DFT results

PSe2Y3, slab model of the (10-10) surface, parent-cubic {211} orientation, thickness of about 14 Å, with replacement of the outermost yttrium by scandium / MS-B86bl / density of states within about 0.2 eV of the Fermi level 0.419 states/eV per atom
RbSrCl3 (Pnma), (001) surface, 15.2 Å film / DFT (r2SCAN) / surface energy 0.29 J/m2
HfO9Pb3Zr2 (P3m1), substitutional Bi on the Pb site (Bi_Pb) (site 3 of 3), on 1 of 9 sublattice sites / hybrid DFT (HSE06) / calculated widest gap near the Fermi level 4.008 eV / calculated gap between filled and empty levels 0.000 eV
TaNb2O6 (P42/mnm), (001) surface, 8.7 Å film / PET-OMat-S (machine-learned potential) / surface energy 1.03 J/m2
Co7FeNi2 (P3m1), substitutional Ru on the Co site (Ru_Co) (site 2 of 7), 14.3% Ru doping / HSE12s / density of states within about 0.4 eV of the Fermi level 0.363 states/eV per atom / spin polarisation near the Fermi level -34.95 % / net spin moment of the cell 20 μB / largest spin moment on one atom 3.466 μB
MgO6WZn2 (R3), neutral vacant Zn site (Va_Zn) (6-fold site), pure-element reservoirs, 40-atom supercell / hybrid DFT (HSE06) (remark: doubtful: it includes the strain energy of another functional's geometry) / formation energy 6.45 eV
CdHgSSe (Pmn21), (100) surface, 6.3 Å film / hybrid DFT (HSE06) / electron affinity 4.02 eV
monoclinic MgO4W, substitutional Sb on the W site (Sb_W), on 1 of 4 sublattice sites / DFT (PBEsol) / net spin moment of the cell 1 μB / largest spin moment on one atom 0.227 μB
AsCaClZn, substitutional S on the Cl site (S_Cl) in a sheet, on 1 of 8 sublattice sites / DFT (PBEsol) (remark: doubtful: the moment doesn't fit the electron count, so bands are partly filled on this k-mesh) / net spin moment of the cell 0.549 μB / largest spin moment on one atom 0.050 μB
Al2Ir4MoW (P4/mmm) / DFT (PBEsol) / density of states within about 0.4 eV of the Fermi level 0.344 states/eV per atom
Al4CaPt (110) surface (Cmcm), 8.1 Å thick layer / DFT (r2SCAN) (remark: doubtful: the cells may differ in a second way, such as a distortion that only some of them made, so their differences needn't come from the stated change) / work function 3.75 eV
Cd2F5K (100) surface (Immm), 5.2 Å thick layer / hybrid DFT (HSE06) / electron affinity 3.26 eV
Sc8Si4TeSe3 (R-3m) / PET-OMat-S (machine-learned potential) / volume 21.3 Å³/atom
B6MnV (Cm) / DFT (LDA) (remark: doubtful: it includes the strain energy of another functional's geometry) / energy of mixing from VB3 and MnB3 in the C2/m structure 6.146 meV/atom
Mg2O7SrTi2 (Imm2), neutral Mg-on-Ti antisite (Mg_Ti), pure-element reservoirs, 24-atom supercell / SOGGA (remark: doubtful: it includes the strain energy of another functional's geometry) / formation energy 6.06 eV
BiCsF6Hg (P312), neutral vacant F site (Va_F), simulation box of 27 atoms / HLE16 (remark: doubtful: differences from other cells or methods may come from unequal k-meshes, smearings or other settings) / largest spin moment on one atom 0.473 μB
Ce2PbPd2 (100) surface (P4/mbm), 11.7 Å thick layer / HSEsol / calculated band gap 0.00 eV
Hf2Zr2VSe10 (C2/m) / PBEsol+DMFT / largest lasting moment of a d shell in the paramagnet 1.380 μB / largest instantaneous moment of a d shell 2.083 μB / mass enhancement of the quasiparticles 2.302
Br3GeIn (P-1), neutral vacant In site (Va_In), simulation box of 30 atoms / hybrid DFT (HSE06) / calculated widest gap near the Fermi level 2.114 eV / calculated gap between filled and empty levels 0.000 eV
orthorhombic HfO3Sr (Pnma), substitutional Bi on the Hf site (Bi_Hf), on 1 of 8 sublattice sites / DFT (LDA) / calculated widest gap near the Fermi level 2.181 eV / calculated gap between filled and empty levels 0.000 eV; vs measured: HfO3Sr (Pnma): band gap 6.1 eV (film, spectroscopic ellipsometry)
Al9Ca2Y (R-3m), neutral vacant Al site (Va_Al) (site 1 of 3), simulation box of 48 atoms / DFT (PBEsol) / density of states within about 0.4 eV of the Fermi level 0.435 states/eV per atom
PtRu6 (R-3m) / PET-OMAD-S (machine-learned potential) / lowest optical phonon at the zone centre (negative if imaginary) 65.95 cm⁻¹
CdZnS2 (P3m1), neutral Cd vacancy (site 3 of 3), 36-atom cell / DFT (PBEsol) (remark: doubtful: the moment doesn't fit the electron count, so bands are partly filled on this k-mesh) / net spin moment of the cell 0.692 μB / largest spin moment on one atom 0.087 μB
Au2Ca2GaMg3 (Cm), neutral vacant Mg site (Va_Mg) (next to 3 Au, 5 Ca and 4 Mg), pure-element reservoirs, 48-atom supercell / DFT (PBEsol) / formation energy 1.39 eV